First-principles data

Compound; Space group; System; Functional; Volume per atom [A^3/atom]; experiment
TlSc4S3; P63/mmc, #194; -; r²SCAN; 19.4; -
ZrMnSi; Pnma, #62; -; r²SCAN; 16.2; -
Sr4PbO6; R-3c, #167; -; r²SCAN; 16.1; -
VO2(B); C2/m; -; r2SCAN+U; 11.4; volume 11.42 Å³/atom (diffraction)
Sr3Si4P6; P-1, #2; nonmagnetic calculation; r²SCAN; 22.6; -
quadruple perovskite NaCu3Ru4O12; -; -; r²SCAN; 10.1; volume 10.16 Å³/atom (diffraction)
Sc3Ni6Ge2; Im-3m, #229; -; r²SCAN; 14.0; -
cubic Rb2Te; -; -; r2SCAN+rVV10; 50.7; -
ordered Mg0.25Hg0.25Zn0.5Te; I-42m, #121; -; r2SCAN+rVV10; 30.9; -
Mn2GaSn; I4mm, #107; -; r²SCAN; 17.9; -
Nb3Ni3C; Fd-3m; -; GGA-PBEsol; 12.7; -
ordered CdTe0.5Se0.5; P-4m2, #115; -; HSEsol; 30.9; -
Ta5N6; P63/mcm, #193; -; r²SCAN; 11.0; volume 10.92 Å³/atom (diffraction)
CrMnB2; Amm2, #38; -; r²SCAN; 8.4; -
Sr3Al2O6; P21/c, #14; -; r²SCAN; 14.1; -
Sc2Rh3Au3; Pmmm, #47; -; r²SCAN; 16.1; -